{"compound": "PbAgAs", "space_group": "P4_2/mmc, no. 131", "system": "at 1.5 GPa", "method": "AM05", "volume per atom [Å3/atom]": 26.7}
{"compound": "Fe2YSi2", "space_group": "I4/mmm, no. 139", "system": "+1% isotropic strain within the (001) plane", "method": "GGA-PBEsol", "volume per atom [Å3/atom]": 14.7}
{"compound": "AlInCu2Te4", "space_group": "I-4, no. 82", "system": "uniaxial strain ∥ [110]: +2.4%", "method": "GGA-PBEsol", "volume per atom [Å3/atom]": 28.4}
{"compound": "HfTiO4 (hafnium titanate)", "space_group": "P-4m2, no. 115", "method": "GGA-PBE", "volume per atom [Å3/atom]": 10.7}
{"compound": "InVO4 (indium vanadate)", "space_group": "Cmmm, no. 65", "lab value": "InVO4 (Cmcm): volume 13.53 Å³/atom (diffraction)", "method": "vdW-DF-C09", "volume per atom [Å3/atom]": 11.4}
{"compound": "Se (selenium)", "space_group": "C2/m, no. 12", "lab value": "Se (P21/c): volume 29.81 Å³/atom (299 K, diffraction)", "method": "PBE+D4", "volume per atom [Å3/atom]": 22.1}
{"compound": "rock-salt titanium nitride", "lab value": "volume 9.51 Å³/atom (diffraction)", "method": "CHGNet 0.3.0 (machine-learned potential)", "volume per atom [Å3/atom]": 9.6}
{"compound": "NaScF4", "space_group": "P-6", "system": "+2% biaxial strain in the (11-20) plane", "lab value": "unstrained NaScF4 (P31): volume 12.50 Å³/atom (293 K, diffraction)", "method": "r2SCAN meta-GGA", "volume per atom [Å3/atom]": 10.7}
{"compound": "LiCrO2 (lithium chromium oxide)", "space_group": "C2/m, no. 12", "lab value": "LiCrO2 (R-3m): volume 8.76 Å³/atom (diffraction)", "method": "GGA-PBE", "volume per atom [Å3/atom]": 8.8}
{"compound": "AgIn", "space_group": "P3m1", "method": "r2SCAN meta-GGA", "volume per atom [Å3/atom]": 21.1}
{"compound": "TaNbO5", "space_group": "Pm", "method": "GGA-PBE", "volume per atom [Å3/atom]": 14.0}
{"compound": "MoNbN2", "space_group": "P-3m1, no. 164", "system": "+1% isotropic strain within the (0001) plane", "method": "PET-MAD-S 1.6 (machine-learned potential)", "volume per atom [Å3/atom]": 10.6}
{"compound": "Sn2AuLi", "space_group": "P-3m1, no. 164", "system": "uniaxial strain ∥ [0001]: -1%", "method": "r2SCAN meta-GGA", "volume per atom [Å3/atom]": 22.5}
{"compound": "AlInSb2", "space_group": "R3m, no. 160", "method": "PET-OMat-S (machine-learned potential)", "volume per atom [Å3/atom]": 33.3}
{"compound": "Mg6S4SeTe", "space_group": "P3m1, no. 156", "method": "SevenNet-0 (machine-learned potential)", "volume per atom [Å3/atom]": 25.4}
{"compound": "HfSSe", "space_group": "P3m1", "method": "DFT-LDA", "volume per atom [Å3/atom]": 22.0}